ilmenite-type magnesium metagermanate in R-3
functional: rigid-ion Morse (force field)
cell volume per atom: 9.9 Å³ per atom
observed: volume 9.67 Å³/atom (diffraction)

wurtzite InN in P63mc, +2.4% uniaxial strain along [0001]
functional: SevenNet-0 (machine-learned potential)
cell volume per atom: 16.3 Å³ per atom
observed: unstrained InN (P63mc): volume 15.39 Å³/atom (diffraction)

silicon-III, -2% biaxial strain in the (001) plane
functional: EDIP (force field)
cell volume per atom: 18.5 Å³ per atom
observed: unstrained Si (Ia-3): volume 18.26 Å³/atom (diffraction)

Cs2TlVF6 in R-3m
functional: PBE+U
cell volume per atom: 20.9 Å³ per atom
observed: Cs2TlVF6 (Fm-3m): volume 19.68 Å³/atom (diffraction)

WAs in P63mc
functional: r2SCAN
cell volume per atom: 17.4 Å³ per atom

half-Heusler MgCuBi in F-43m, +0.75% biaxial strain in the (110) plane
functional: PET-OMAD-S (machine-learned potential)
cell volume per atom: 21.4 Å³ per atom

ordered Al<sub>1.5</sub>Ga<sub>0.5</sub>O<sub>3</sub> in R3
functional: PBEsol
cell volume per atom: 8.9 Å³ per atom

Pt2AgZn in P4/mmm
functional: PBE
cell volume per atom: 15.6 Å³ per atom

hcp rhenium
functional: r2SCAN
cell volume per atom: 14.7 Å³ per atom
observed: volume 14.71 Å³/atom (diffraction)

Ga<sub>6</sub>P<sub>5</sub>As in C222
functional: GFN1-xTB (tight binding)
cell volume per atom: 22.7 Å³ per atom

Mo<sub>4</sub>Cr<sub>2</sub>CN<sub>5</sub> in P3m1, -1.2% biaxial strain in the (0001) plane
functional: SevenNet-0 (machine-learned potential)
cell volume per atom: 9.6 Å³ per atom

intermetallic RuIn<sub>3</sub> in P4<sub>2</sub>/mnm
functional: PET-OMAD-S (machine-learned potential)
cell volume per atom: 22.0 Å³ per atom

intermetallic Fe<sub>3</sub>Co<sub>2</sub>Pt in P4/mmm
functional: PET-OMat-S (machine-learned potential)
cell volume per atom: 12.3 Å³ per atom

MgZnGe2O6 in R3, at 6 GPa
functional: PET-OMAD-S (machine-learned potential)
cell volume per atom: 9.5 Å³ per atom

zirconium disilicide in Fddd, +1.5% biaxial strain in the (001) plane
functional: PET-OMAD-S (machine-learned potential)
cell volume per atom: 16.6 Å³ per atom
observed: unstrained ZrSi2 (Cmcm): volume 16.79 Å³/atom (diffraction)

intermetallic W<sub>2</sub>Pt in Fm-3m
functional: r2SCAN
cell volume per atom: 18.5 Å³ per atom